LAK gives Ti_Al in sodalite-type C4A3 (substitution level 1/12) (remark: doubtful: it includes the strain energy of another functional's geometry) a substitution energy of 1.6 eV.
GGA-PBEsol predicts that CsNaSbTl in R3m (remark: doubtful) has an electron effective mass of 0.29 electron masses.
HSE gives CdMgO4Zn2 in Pmmm (remark: doubtful: it includes the strain energy of another functional's geometry) a formation energy of -1.6 eV per atom.
SevenNet-0 (machine-learned potential) gives the (101) surface of BIr4Mg2Sc2 in I4/mmm (18.7 Å thick) a surface energy of 1.4 J/m².
HSE gives the (110) surface of Al4MnPd3 in P4/mmm (4.2 Å thick) a work function of 4.7 eV.
Stillinger-Weber (force field) gives the (010) surface of Cd2S2TeZn in Cm (8.3 Å thick) a surface energy of 0.8 J/m².
OFR2 predicts that Pt_Au in Au2Nb in Cmcm (substitution level 1/24) (remark: doubtful: it includes the strain energy of another functional's geometry) has a substitution energy of -1.1 eV.
r²SCAN gives Cu3O5Sr2 in Cmmm a lattice constant a of 3.915 Å, a lattice constant b of 19.33 Å and a lattice constant c of 3.473 Å. In experiments on it, a = 3.929 Å (290 K, powder X-ray diffraction, on the paper's own axes).
r²SCAN predicts that a neutral Ge vacancy in Ca2GeP2 in Cmc21 (30-atom cell) has a mean outward shift of the defect site's first shell of neighbours of 0.058 Å and a largest shift of a host atom of 0.293 Å.
r2SCAN+D3(BJ) gives the (001) surface of Nb6Mo5Pt in Immm (20.3 Å film) a surface energy of 3.5 J/m².
optPBE-vdW gives In_Mn (12-fold site) in antiperovskite tetramanganese nitride in Pm-3m (substitution level 1/32) (remark: doubtful: it includes the strain energy of another functional's geometry) a substitution energy of -1.1 eV.
r²SCAN gives Cs_Ba (site 2 of 3) in Ba5La3S8 in R-3m (substitution level 1/10) a substitution energy of 1.9 eV.